First-principles data

compound	space group	case	functional	remark	result	experiment
trigonal Hf₄S₄Se₃Te	P3m1, trigonal	-	rev-vdW-DF2	-	electronic density of states near the Fermi level (within about 0.4 eV) 0.210 states/eV per atom	-
cubic CrIrAl₂	Fm3̄m, cubic	-	PBEsol	without LO-TO splitting	top zone-centre optical mode 330 cm-1	-
tetragonal ScNiC₂	P4/nmm, tetragonal	(100) surface, t_film = 6.7 Å	r2SCAN	-	electronic density of states near the Fermi level (within about 0.2 eV) 0.466 states/eV per atom	-
orthorhombic LaIrIn₂	Cmcm, orthorhombic	(010) surface, t_film = 10.2 Å	r2SCAN	-	nearest-neighbor distance averaged over all atoms 2.856 Å; slab thickness between the outermost nuclei 8.550 Å; minimum atomic pair distance r_min 2.770 Å	-
orthorhombic CuBiSF₂	Cmcm, orthorhombic	-	PBEsol	-	incompressibility 48 GPa	-
infinite-layer CaCuO₂	-	Cu-site Nb (NbCu), 1 in every 8 substituted	MACE-MPA-0 (machine-learned potential)	-	ΔE_sub -3.0 eV	-
CuBiO₃	-	thin film exposing the (100) face, thickness ≈ 10 Å, indices referred to the ordered cell	PBEsol+DMFT	-	calculated band gap E_g 0.0 eV	-
monoclinic Ga₇P₂As₄Sb	Cm, monoclinic	neutral P-on-Ga antisite defect (PGa) (site 7 of 7), 42-atom host supercell	rMS-RPBEl	-	calculated highest occupied to lowest unoccupied eigenvalue gap 0.000 eV	-
monoclinic MgCd₂Zn₂O₅	Cm, monoclinic	Zn-site Fe (FeZn) (site 2 of 2), 1 in every 6 substituted	HSE06	doubtful: the moment doesn't fit the electron count, so bands are partly filled on this k-mesh	calculated largest E_g near the Fermi energy 1.680 eV; calculated highest occupied to lowest unoccupied eigenvalue gap 0.000 eV; total magnetic moment per cell 4.5 μB; largest atomic spin magnetic moment 3.943 μB	-
HfTiSnS₆	-	ultrathin sheet	PBEsol	doubtful	IP 6.4 eV	-
CuInS2	R3m	-	PET-MAD-S 1.6+D3(BJ) (machine-learned potential)	-	atomic volume 21 Å^3/atom	CuInS2 (I-42d): volume = 21.20 Å³/atom (diffraction)
tetragonal MgC₂	P4₂/mnm, tetragonal	Mg-site Cl (ClMg), 1 in every 16 substituted	r2SCAN+rVV10	-	total magnetic moment per cell 1 μB; largest atomic spin magnetic moment 0.304 μB	-